formula & space group & system & experiment & functional & formation energy [eV per atom] \\
\hline
Gd7Cu15AuTaO32 & P1 & - & - & r2SCAN+U & -1.88 \\
Nb3Si2S6F6 & Cm & - & - & vdW-DF3-opt2 & -2.01 \\
SiSe2 & P2/c & - & SiSe2 (Ibam): formation enthalpy -180 kJ/mol (298 K, thermochemical tables) & r2SCAN+rVV10 & -0.49 \\
Sc2TaPd9 & P4/mmm & - & - & r2SCAN & -0.77 \\
Zr6RuSb2 & P-6 & - & - & r2SCAN & -0.55 \\
K2In2GeSe6 & Cc & - & - & r2SCAN+rVV10 & -0.88 \\
ScTi3Ru6Si2 & Immm & - & - & r2SCAN & -0.83 \\
Hg4Zr11N10 & P-3m1 & - & - & PBEsol & -1.58 \\
NbCoGe & Pnma & no spin & - & r2SCAN & -0.42 \\
LuHf2ZrN5 & Cmcm & - & - & r2SCAN & -1.92 \\
HfTe2 & R-3m & - & - & r2SCAN+rVV10 & -0.97 \\
Hf12Ta24CuC30 & C2/m & without spin polarization & - & r2SCAN & -0.82 \\
Ca2HfTiO6 & P21/c & - & - & r2SCAN & -3.54 \\
MnFeSi & P-62m & - & - & r2SCAN & -0.34 \\
AlTaO4 & C2/m & - & - & r2SCAN & -3.21 \\
Zr4Ge2Bi & Cmce & - & - & r2SCAN & -0.79 \\